Computed values

According to LDA, Hg<sub>6</sub>Si<sub>2</sub>O<sub>7</sub> [C2/m] (+1.6% uniaxial strain along [100]) has an average electron effective mass of 0.64 mₑ.
According to PET-OMAD-S (machine-learned potential), B5P3AsSb [R3m] has an enthalpy of formation of -0.1 eV atom⁻¹.
According to GGA-PBEsol, ZnS [P6<sub>3</sub>/mmc] has a calculated energy gap of 0.3 eV. Experiment gives ZnS (zinc blende, F-43m) a band gap of 3.68 eV (direct, bulk).
According to MACE-MPA-0 (machine-learned potential), PdAu<sub>6</sub>BiIn<sub>2</sub> [P3m1] has an enthalpy of formation of -0.1 eV atom⁻¹.
According to LAK, FePt<sub>3</sub> [P4/mmm] (+2.25% biaxial strain in the (001) plane) has a density of electronic states g(E) within roughly 0.4 eV on either side of the Fermi level of 0.641 states/eV per atom and a largest atomic spin magnetic moment of 3.631 μ_B. In the lab, unstrained FePt3 (Pm-3m) shows an ordered moment of 3.3 μB (for Fe, neutron diffraction).
At the PBE+U level, SrAsFeMnO<sub>6</sub> [R3] shows a total magnetic moment per atom of 0.2 μ_B/atom.
According to GFN1-xTB (tight binding), Ru [Fm-3m] has a polycrystalline longitudinal elastic wave velocity v<sub>l</sub> of 5.880 km/s, a polycrystalline transverse sound velocity of 3.535 km/s and a θ<sub>D</sub> from the mean sound velocity of 482.4 K. Experiment gives Ru (P63/mmc) a longitudinal speed of sound of 6.534 km/s (298 K) and a Debye temperature of 600 K (0 K). Experiment gives Ru (hcp, P63/mmc) a transverse speed of sound of 3740 m/s.
According to HSE06@PBE, a 2D sheet of ordered W<sub>0.5</sub>Mo<sub>0.5</sub>Se<sub>2</sub> has an EA of 3.4 eV.
According to GGA-PBEsol, L12 HfRh<sub>3</sub> has a volume of 15 A^3/atom. When it is measured, the volume is 14.96 Å³/atom (diffraction).
At the GGA-PBEsol level, Pt<sub>3</sub>ZnO<sub>6</sub> [Cmmm] (+1.5% uniaxial strain along [100], other dimensions held) shows a calculated minimum vertical band gap of 0.326 eV.
According to GGA-PBEsol, CaGa<sub>2</sub> [P6<sub>3</sub>/mmc] (+1% biaxial strain in the (0001) plane) has a density of electronic states g(E) within roughly 0.2 eV on either side of the Fermi level of 0.133 states/eV per atom, a strain-induced change in total energy of 1.736 meV atom⁻¹ and a mean in-plane stress (negative in compression) of 1.318 GPa.
At the GGA-PBEsol level, Ta3Nb2C5 [Cm] (+1.5% uniaxial strain along [001]) shows a volume of 11 A^3/atom.
At the r²SCAN level, SnSe [F-43m] shows an energy difference ΔE vs. the rock salt (B1) structure of 295.1 meV atom⁻¹.
At the HSE level, wurtzite CdTe shows a calculated energy gap of 1.6 eV. In experiments on CdTe (P63mc), the band gap is 1.47 eV (film, UV-Vis absorption).
According to AM05, NiAg [R-3m] (on the lattice of NiCu) (remark: doubtful) has a density of electronic states g(E) within roughly 0.2 eV on either side of the Fermi level of 0.785 states/eV per atom and a degree of spin polarisation around E<sub>F</sub> of -18.00 %.
At the RPBE+U level, ordered Cd<sub>0.5</sub>Zn<sub>0.5</sub>O [P3m1] shows a calculated energy gap of 0.2 eV.
At the GGA-PBE level, α-Sn [Fd-3m] shows a density of electronic states g(E) within roughly 0.2 eV on either side of the Fermi level of 0.078 states/eV per atom, an arithmetic mean of the Voigt and Reuss shear moduli of 20.82 GPa, a modulus of elasticity (Hill average) of 51.93 GPa, an elastic stiffness coefficient c<sub>11</sub> of 54.07 GPa, an elastic stiffness coefficient c<sub>12</sub> of 24.29 GPa and an elastic stiffness coefficient c<sub>44</sub> of 26.06 GPa. Measurements on it find a C11 of 69 GPa (inelastic neutron scattering), a C12 of 29.3 GPa (inelastic neutron scattering) and a C44 of 36.2 GPa (inelastic neutron scattering). Measurements on Sn (I41/amd) find a shear modulus of 20 GPa and a Young's modulus of 55 GPa (298 K).
At the rigid-ion Morse (force field) level, ordered Mg<sub>0.5</sub>Zn<sub>0.5</sub>O [Pmmn] shows a volume of 9 A^3/atom.
According to GGA-PBEsol, a 2D sheet of MgFeClBr<sub>3</sub> (+4% uniaxial strain in its plane, at right angles to a shortest lattice vector, other dimensions held) has a total magnetic moment per atom of 0.7 μ_B/atom.
According to r²SCAN, β-Ge3N4 [P63/m] has a ΔE (vs. P31c phase) of 0.05 meV atom⁻¹.
At the LDA level, a 2D sheet of GeS (+2.4% uniaxial strain in its plane, at right angles to a shortest lattice vector) (remark: without LO-TO splitting) shows an ω<sub>max</sub>(Γ) of 333 cm^-1.
At the GGA-PBEsol level, CoNi<sub>2</sub>Fe [I-4m2] shows a ρ of 9.119 g/cm^3, a ⟨d<sub>NN</sub>⟩ of 2.454 angstrom, a lattice parameter a of 3.511 angstrom, a cell length c of 6.858 angstrom and a mean bond length between the Fe site and its 12 nearest neighbours of 2.464 angstrom.
According to HSE06@PBE, SnMgO<sub>2</sub> [P4mm] has a calculated energy gap of 2.3 eV.
At the LDA+SOC level, β′-AgZn [Pm-3m] (+0.75% shear strain between [001] and [110]) shows a density of electronic states g(E) within roughly 0.2 eV on either side of the Fermi level of 0.242 states/eV per atom and a mean magnitude of the group velocity on the Fermi surface of 14.09 10⁵ m/s.
According to PET-MAD-S 1.6 (machine-learned potential), BiNbTe₄ [P2₁/m, no. 11] has an enthalpy of formation of -0.2 eV atom⁻¹.
According to PET-OMAD-S (machine-learned potential), ZrVC<sub>2</sub> [P4/mmm] has an arithmetic mean of the Voigt and Reuss shear moduli of 158.5 GPa, a modulus of elasticity (Hill average) of 393.3 GPa, an elastic stiffness coefficient c<sub>11</sub> of 463.8 GPa, an elastic stiffness coefficient c<sub>12</sub> of 184.9 GPa, an elastic stiffness coefficient c<sub>13</sub> of 104.9 GPa and an elastic stiffness coefficient c<sub>33</sub> of 556.2 GPa.
At the r²SCAN level, ordered Si<sub>0.5</sub>Ge<sub>2.5</sub>N<sub>4</sub> [Pm] (+1.5% biaxial strain in the (001) plane) shows a volume of 12 A^3/atom.
According to PBE+D3, Al<sub>2</sub>NP [R3m] (-3% uniaxial strain along [1-100]) has a volume of 15 A^3/atom.
At the GGA-PBE level, Zr<sub>4</sub>Co<sub>4</sub>Sb<sub>3</sub>As [P-43m] shows an enthalpy of formation of -0.8 eV atom⁻¹.
At the MACE-MPA-0 (machine-learned potential) level, BaCa<sub>2</sub>Ti<sub>3</sub>O<sub>9</sub> [Cmmm] (at 1.5 GPa) shows a volume of 12 A^3/atom.
According to r²SCAN, CsTlTiBr<sub>6</sub> [P3m1] has a directional harmonic mean hole mass ⟨1/m<sub>h</sub>*⟩⁻¹ of 1.292 mₑ.
According to HSE06@PBE, corundum-type Rh<sub>2</sub>O<sub>3</sub> has a calculated minimum vertical band gap of 2.179 eV. When Rh2O3 (III, Pbca) is measured, the band gap is 1.2 eV.